Crystal & Space group & System & Method & Result & measured \\
\hline
Ca2MgWO6 & R3, #146 & - & DFT-LDA & volume 11.2 Å³/atom & Ca2MgWO6 (P21/c): volume = 11.60 Å³/atom (293 K, diffraction) \\
CaBe2P2 & P-3m1, #164 & - & r2SCAN, of the electrons alone & n 2.933; birefringence δ 0.090 & - \\
Li5Al6H2F2 & P-3m1, #164 & - & r2SCAN+rVV10 & charge-current spin polarization Pj (majority spin positive) 0.0 %; root-mean-square Fermi speed ⟨v_F²⟩^(1/2) 9.77 10⁵ m/s; product of bulk resistivity and electron mean free path 14.9 10⁻¹⁶ Ω m²; product of bulk resistivity and mean free path along the most favourable axis 10.0 10⁻¹⁶ Ω m²; maximum plasma frequency over all directions 7.32 eV; plasma frequency spread Δωp (max − min) 7.24 eV & - \\
CaZn2As2 & P-3m1, #164 & - & r2SCAN, averaged at 300 K & direction-averaged hole mass 0.33 m0 & - \\
AuGeAs & C2, #5 & - & optB86b-vdW & net magnetization 0.00 Bohr magnetons per atom & - \\
Sr2Be2AsP3 & Imm2, #44 & - & DFT (r2SCAN) & volume 19.5 Å³/atom & - \\
CdAlCl4 & P-3, #147 & - & HSE06+D3 & theoretical VBM–CBM gap 3.76 eV & - \\
Na2Ge2O5 & P4/nmm, #129 & - & DFT (r2SCAN) & volume 12.1 Å³/atom & - \\
ScFePtGa7 & I4mm, #107 & - & DFT (r2SCAN) & charge-current spin polarization Pj (majority spin positive) 0.0 %; ωp,min over all directions 2.94 eV; maximum plasma frequency over all directions 3.36 eV; product of bulk resistivity and electron mean free path 21.3 10⁻¹⁶ Ω m²; product of bulk resistivity and mean free path along the most favourable axis 19.1 10⁻¹⁶ Ω m²; worst-axis ρλ product 27.8 10⁻¹⁶ Ω m² & - \\
LiNbRhGa & F-43m, #216 & - & r2SCAN+rVV10 & total (electronic + ionic) dielectric constant 35.9 & - \\
Sr2CdP2 & Pmmn & - & DFT (r2SCAN) & r2SCAN-calculated ε_inf 8.34 & - \\
CaMgIn6 & Fm-3m, #225 & - & DFT (PBEsol) & crystal density 6.42 g/cc; total density of states (TDOS) at EF 0.44 per eV per atom & - \\
SrRh2Ge2 & I4/mmm, #139 & element: Ge & PBEsol, harmonic & Ge RMS thermal displacement per Cartesian direction at 298 K from PBEsol 0.076 Å & - \\
YbAl2Ge2 & P-3m1 & - & DFT (PBEsol) & ρ(300 K) 15.2 micro-ohm cm & - \\
NiAlSi & F-43m & - & DFT (r2SCAN) & volume 13.7 Å³/atom & - \\
Fe3CrO4(OH)4 & R3m & - & r2SCAN+rVV10 & crystal density 4.02 g/cc; E_compound − E_competing phases 60 meV atom⁻¹; cohesion energy 4.72 eV/atom & - \\
HfTi2S6 & R-3, #148 & - & hybrid DFT (HSE06) & theoretical minimum direct band gap 1.62 eV & - \\
PtZnSi & Pnma, #62 & - & DFT (r2SCAN) & ΔEf -0.30 eV/atom & - \\
CaAuIn2 & Cmcm & - & phonons alone in r2SCAN, at 300 K & electron mean free path at 300 K 14.6 nm & - \\
AgBiSCl2 & Cmcm & - & DFT (r2SCAN) & electron effective mass for density of states calculations 0.692 m0; electron effective mass in the lightest direction 0.199 m0; maximum directional electron effective mass 4.302 m0; interband spacing to the next-higher band at the electron band edge 0.86 eV; DOS effective mass md* for holes 1.604 m0; minimum eigenvalue of the hole effective-mass tensor 0.928 m0 & - \\
CaPbTi2O6 & Pmc21 & - & r2SCAN+rVV10 & crystal density 6.21 g/cc; E_compound − E_competing phases 18 meV atom⁻¹; cohesion energy 6.26 eV/atom & - \\
tetragonal TiIr & - & - & DFT (r2SCAN) & average Ir 4f7/2 screening shift 0.14 eV & - \\
ScCoH4 & Cmcm & - & DFT (r2SCAN) & ΔEf -0.43 eV/atom & - \\
CaAuZn & Pnma, #62 & - & r2SCAN+rVV10 & crystal density 8.08 g/cc; E_compound − E_competing phases -35 meV atom⁻¹; cohesion energy 3.21 eV/atom; total density of states (TDOS) at EF 0.53 per eV per atom & - \\